| formula | symmetry | case | method | average volume per atom [Å^3/atom] | lab value |
|---|---|---|---|---|---|
| Y2O3 | R-3c | +1.5% biaxial strain in the (0001) plane | PET-OMAD-S (machine-learned potential) | 14.5 | unstrained Y2O3 (Ia-3): volume 14.91 Å³/atom (diffraction) |
| RbMgBO3 | P63/mmc | - | r2SCAN+rVV10 | 11.5 | - |